Computed values

crystal & symmetry & system & experiment & method & result \\
\hline
cuprous oxide & Pn$\bar{3}$m & - & hole mass 0.58 m_e (cyclotron resonance) & PBEsol & harmonic average of the effective mass of holes over crystal directions 0.346 m0 \\
cubic BaF2 & Fm-3m & -3% biaxial strain in the (111) plane, other dimensions held & unstrained BaF2 (Fm-3m): smallest direct gap 11.0 eV (far-UV reflectance) & B3LYP & calculated direct gap E$_{g}$,dir 9.517 eV \\